Experiment gives BN (F-43m) a volume of 5.91 Å³/atom (diffraction). Within vdW-DF-cx, r-boron nitride is found to have a V/N of 8.6 A^3/atom.
Within GGA-PBEsol, orthorhombic ZnGeAsP in #24 is found to have a V/N of 21.0 A^3/atom.